r²SCAN run on NaI in Fm-3m finished: volume per atom = 34 Å^3/atom; vs measured: volume = 33.90 Å³/atom (diffraction)
revPBE run on L12 TaRh3 in Pm-3m finished: volume per atom = 15 Å^3/atom; vs measured: volume = 14.38 Å³/atom (diffraction)